orthorhombic As6 Ga5 In1 [No. 25], +6.75% shear strain between [001] and [100] by HSE06@PBE (remark: doubtful: the step to a band edge, which was taken from another method's bands, may not hold here) -> theoretical lowest direct bandgap 0.247 eV
tetragonal Br1 Cl1 Rb2 [No. 123] by GGA-PBEsol -> theoretical lowest direct bandgap 4.331 eV
perovskite KMgH3, +1.5% biaxial strain in the (001) plane, other dimensions held by HSEsol -> theoretical lowest direct bandgap 5.655 eV
HfSn3O8 [P-4m2] by r2SCAN meta-GGA -> theoretical lowest direct bandgap 2.159 eV
tetragonal O6 Sr2 Ti1 Zr1 [No. 123], at 5 GPa by revPBE -> theoretical lowest direct bandgap 2.549 eV
KPd2O3 [R-3m] by RPBE -> theoretical lowest direct bandgap 0.619 eV
trigonal Al1 In2 Sb3 [No. 156] by PBE+D3 (remark: doubtful: the gap is so narrow that the bands may be crossed or inverted) -> theoretical lowest direct bandgap 0.043 eV
orthorhombic Mo3 Te8 W1 [No. 25] by GGA-PBE -> theoretical lowest direct bandgap 0.826 eV
hexagonal Li8 O6 Sn1 [No. 185] by PBEsol+U -> theoretical lowest direct bandgap 2.450 eV
AlIn3O6 [Pm] by GGA-PBEsol -> theoretical lowest direct bandgap 0.763 eV
chalcopyrite ZnSnAs2, at 1.5 GPa by r2SCANh -> theoretical lowest direct bandgap 0.718 eV [measured: ZnSnAs2 (I-42d) at ambient pressure: band gap 0.7 eV (polycrystal, thermal gap from Arrhenius slope of high-temperature conductivity)]
orthorhombic Ge1 O2 Zn1 [No. 36] by HSE06@PBE -> theoretical lowest direct bandgap 2.960 eV
tetragonal B1 Ca3 N3 [No. 123] by r2SCAN meta-GGA -> theoretical lowest direct bandgap 0.897 eV
orthorhombic La2 O6 W1 [No. 68] by GGA-PBEsol -> theoretical lowest direct bandgap 3.137 eV
tetragonal Ba4 O5 Sr1 [No. 139] by GGA-PBE -> theoretical lowest direct bandgap 2.181 eV
monoclinic Ga1 O3 Sc1 [No. 12] by r2SCAN meta-GGA -> theoretical lowest direct bandgap 3.918 eV